Calculations on Nb₂OC (Imm2, orthorhombic) with PBEsol yield a density of 8.034 g/cm³, a mean distance to the nearest neighbour of 2.229 Å, a lattice constant a of 2.922 Å, a lattice constant b of 2.936 Å, a lattice constant c of 10.30 Å and a mean distance from the O site to its 6 nearest neighbours of 2.263 Å.
Calculations on NiZnSi₂O₆ (C2/c, monoclinic) with PBE yield a density of 4.088 g/cm³, a mean distance to the nearest neighbour of 1.710 Å, a lattice constant a of 9.831 Å, a lattice constant b of 9.161 Å, a lattice constant c of 5.346 Å and a β of the conventional cell of 111.2 °.
With LDA, we obtain for FeInSe₂ (I4/mcm, tetragonal) (remark: doubtful) a density of 6.716 g/cm³, a mean distance to the nearest neighbour of 2.362 Å, a lattice constant a of 7.708 Å, a lattice constant c of 5.469 Å and a mean distance from the Fe site to its 4 nearest neighbours of 2.238 Å.
With PBE+D3(BJ), we obtain for BiAsTe (P3m1, trigonal) a density of 7.919 g/cm³, a mean distance to the nearest neighbour of 2.899 Å, a lattice constant a of 4.191 Å, a lattice constant c of 17.02 Å and a mean distance from the As site to its first shell of neighbours of 2.874 Å.
Calculations on CoRu (R-3m) with PBEsol (remark: not the ground state) yield a density of 11.21 g/cm³, a mean distance to the nearest neighbour of 2.540 Å, a lattice constant a of 2.578 Å, a lattice constant c of 12.35 Å and a mean distance from the Ru site to its 12 nearest neighbours of 2.559 Å.
In the lab, H2O (Cmc21) shows a density of 0.92 g/cm³ (ice XI (orthorhombic)) and a = 4.502, b = 7.798, c = 7.328 Å (diffraction, on the paper's own axes). Calculations on ice XI (dihydrogen monoxide) with PBE+D3(BJ) yield a density of 1.035 g/cm³, a mean distance to the nearest neighbour of 1.017 Å, a lattice constant a of 4.335 Å, a lattice constant b of 7.534 Å, a lattice constant c of 7.080 Å and a shortest distance from H to another atom of 1.017 Å.
Calculations on BiInPd₄ (P6̄m2, hexagonal) with PBEsol yield a density of 12.08 g/cm³, a mean distance to the nearest neighbour of 2.689 Å, a lattice constant a of 4.596 Å, a lattice constant c of 5.631 Å and a mean distance from the Pd site to its first shell of neighbours of 2.865 Å.
With LDA, we obtain for ordered ZnS₀.₂Te₀.₈ (R3m, rhombohedral) a density of 5.693 g/cm³, a mean distance to the nearest neighbour of 2.507 Å, a lattice constant a of 4.158 Å, a lattice constant c of 50.81 Å and a mean distance from the Zn site to its 4 nearest neighbours of 2.547 Å.
Calculations on La2PbHfO6 (R-3) with PBEsol yield a density of 7.935 g/cm³, a mean distance to the nearest neighbour of 2.175 Å, a lattice constant a of 6.140 Å, a lattice constant c of 14.60 Å and a mean distance from the Hf site to its 6 nearest neighbours of 2.079 Å.
With PBE, we obtain for Cd₂MgSe₃ (P6₃mc, hexagonal) a density of 4.662 g/cm³, a mean distance to the nearest neighbour of 2.641 Å, a lattice constant a of 4.344 Å and a lattice constant c of 21.19 Å.
With PBEsol, we obtain for Cd₃PbSe₄ (R3m, rhombohedral) a density of 5.849 g/cm³, a mean distance to the nearest neighbour of 2.672 Å, a lattice constant a of 4.335 Å, a lattice constant c of 45.03 Å and a mean distance from the Se site to its first shell of neighbours of 2.691 Å.
Calculations on CuInO (Pma2, orthorhombic) (P = 6 GPa) with PBE yield a density of 6.974 g/cm³, a mean distance to the nearest neighbour of 2.028 Å, a shortest distance from O to its first shell of neighbours of 1.831 Å, a longest distance from O to its first shell of neighbours of 1.856 Å and a change in volume of -14.91 %.